Q: What does GW (G0W0 from r²SCAN) give for SrTi₂O₅ (Pnma) (start: r²SCAN)?
A: The theoretical E_g is 5.29 eV.

Task: estimate the r2SCAN result for Ni₃B (Pnma).
Answer: magnetic moment 0.00 Bohr magnetons per atom

Task: estimate the DD-RSH-CAM result for SiS₂ (P2₁/c).
Answer: theoretical DD-RSH-CAM minimum direct gap minus fundamental gap 0.00 eV

Q: What does r2SCAN give for AgCd5 (Cm)?
A: The electrical resistivity at 300 K is 5.9 μΩ-cm.

Q: What does r²SCAN, from the optical spectrum give for Ti2Re (P-3m1)?
A: The ħω_p (Drude) is 4.43 eV.

Task: estimate the r2SCAN result for Th₂Hg₃Sn₃ (Pmmm).
Answer: shear modulus 30 GPa and Young's modulus of elasticity 81 GPa

Task: estimate the r²SCAN+rVV10 result for a (111)-oriented Y₂CuGe₃ surface (Fmmm).
Answer: E_vac − E_F 4.12 eV

Task: estimate the r2SCAN result for La₂ZnPdO₆ (P2₁/c).
Answer: volume per atom 12.5 Å^3/atom

Task: estimate the r2SCAN result for LiCuO (I4/mmm).
Answer: E_form -1.31 eV atom⁻¹
In the lab, it shows a formation enthalpy of -391.1 kJ/mol (powder, 298 K, HCl solution calorimetry at room temperature).

Q: What does r²SCAN+rVV10 give for Nd₄AsTe₃ (Cmmm)?
A: The width of the hyperbolic energy window is 0.00 eV, the C*_ab is 9, the perceptual lightness L* is 52, the a* (+ red, − green) is 4, the CIE 1976 colour parameter b* is -8 and the minimum principal-axis plasma energy ħω_p,min is 3.08 eV.

Task: estimate the r2SCAN result for trigonal Se (P3121).
Answer: bulk modulus K 14 GPa
In the lab, Se (P3121) shows a bulk modulus of 9.1 GPa (hexagonal, 298 K).

Q: What does r2SCAN give for Nb2Se (C2/m)?
A: The density is 7.81 g/cm3, the formation energy ΔE_cp relative to the most competing phases is -21 meV atom⁻¹, the cohesive energy of the solid is 5.75 eV atom⁻¹ and the DOS at E_F is 0.53 per eV per atom.

Q: What does r2SCAN give for a (111)-oriented Ti₄NbGe₃ surface (I4/mcm)?
A: The E_vac − E_F is 4.15 eV.

Task: estimate the r2SCAN result for Y₄Mg₃Ir₂ (P2/m).
Answer: volume per atom 25.0 Å^3/atom

Q: What does r2SCAN give for HfTi₂N₃ (Immm)?
A: The shear modulus is 179 GPa and the Young's modulus of elasticity is 442 GPa.

Q: What does r²SCAN+rVV10 give for ZnMoO4 (P2/c)?
A: The density is 5.79 g/cm3, the formation energy ΔE_cp relative to the most competing phases is -60 meV atom⁻¹ and the cohesive energy of the solid is 5.21 eV atom⁻¹.
Experiment gives ZnMoO4 (P-1) a density of 4.34 g/cm³.

Task: estimate the r2SCAN result for Y₃VO₆ (Ibca).
Answer: shear modulus 67 GPa and Young's modulus of elasticity 175 GPa

Q: What does r2SCAN give for CsCl-type OsAl?
A: The E_form is -0.44 eV atom⁻¹.
When OsAl (Pm-3m) is measured, the formation enthalpy is -77 kJ/mol, or -0.399 eV/atom (powder, direct synthesis calorimetry).

Q: What does r2SCAN give for Ni3C (R-3c)?
A: The magnetic moment is 0.00 Bohr magnetons per atom.

Q: What does r²SCAN, harmonic give for Li₂GeO₃ (Cmc2₁) (element: Li)?
A: The square root of the one-axis MSD of lithium atoms at 298 K calculated with the r²SCAN functional is 0.108 angstrom.

Q: What does r²SCAN, on the structure from HSE06, of the electrons alone, at long wavelengths give for InGeSe3 (P-31m)?
A: The refractive index from the r2SCAN meta-GGA is 2.621 and the r²SCAN-calculated refractive index anisotropy Δn is 0.898.

Task: estimate the r2SCAN result for YAuO₂ (P6₃/mmc).
Answer: shear modulus 28 GPa and Young's modulus of elasticity 78 GPa

Q: What does r2SCAN give for Sr₂RhC₂ (P-3m1)?
A: The density is 4.79 g/cm3, the formation energy ΔE_cp relative to the most competing phases is -56 meV atom⁻¹, the cohesive energy of the solid is 5.14 eV atom⁻¹ and the DOS at E_F is 0.61 per eV per atom.

Task: estimate the r2SCAN result for ZrGe₂O₆ (P4₂/mnm) (temperature: 600).
Answer: phonon thermal conductivity κ_ph in the direction where it is highest, from the Boltzmann equation with r2SCAN at 600 K 5.83 W/m-K, r2SCAN-BTE orientationally averaged lattice thermal conductivity at 600 K in the isotopically pure limit 5.09 W/m-K, relative weight of four-phonon processes in the scattering of heat-conducting phonons at 600 K (r2SCAN Boltzmann transport) 7.6 %, MFP below which phonons contribute 50% of κ_lat at 600 K (r²SCAN, BTE) 5.6 nm, lattice thermal conductivity along the a axis at 600 K from the Boltzmann transport equation with r2SCAN 4.65 W/m-K and b-axis lattice thermal conductivity at 600 K from the Boltzmann transport equation with r2SCAN 4.65 W/m-K

Q: What does strained cells' stresses (r²SCAN+rVV10) give for MgSnP2 (I-42d)?
A: The longitudinal (P-wave) modulus fed into AMSET is 103 GPa.

Task: estimate the an independent-particle absorption spectrum (r²SCAN, shifted to HSE06's gap) result for CdZn₂Te₃ (Cc).
Answer: absorption onset (α = 1 μm⁻¹) 2.04 eV, long-wavelength birefringence in the independent-particle approximation 0.010, spread of the absorption onset energy E_onset between polarisations 0.01 eV, zero-frequency IPA refractive index n(0) 2.71, high-frequency dielectric constant ε_∞ in the independent-particle approximation 7.35 and maximum theoretical power conversion efficiency (PCE) of a solar absorber layer 50 nm thick 8.1 %

Q: What does r²SCAN+U give for BiCu₃Co₄O₁₂ (Im-3)?
A: The magnetic moment is 0.00 Bohr magnetons per atom.

Task: estimate the r²SCAN+rVV10, with independent particles result for Sc₂MgO (R-3m).
Answer: film extinction coefficient at 193 nm 1.39, Re(ñ) of the film at 193 nm 0.68 and absorber thickness for OD = 3 at λ = 193 nm 83 nm

Q: What does AMSET in r²SCAN give for CuZn₂AlS₄ (I-42m) (temperature: 300, carriers: electrons, doping: 19)?
A: The n-type carrier mobility at 300 K computed with AMSET is 291 cm2/V·s, the Seebeck coefficient calculated with AMSET at 300 K and an electron concentration of 10¹⁹ cm⁻³ is -132 uV/K and the maximum n-type power factor at 300 K (AMSET) is 5.5 μW/(cm K²).

Task: estimate the r²SCAN+rVV10 result for Hf₃TlC (Pm-3m).
Answer: volume per atom 18.1 Å^3/atom

Task: estimate the HSE06 result for In₃GaO₆ (R-3).
Answer: E_form -1.69 eV atom⁻¹

Q: What does r2SCAN give for Li2CN2 (I4/mmm)?
A: The volume per atom is 11.6 Å^3/atom.
In experiments on it, the volume is 11.78 Å³/atom (diffraction).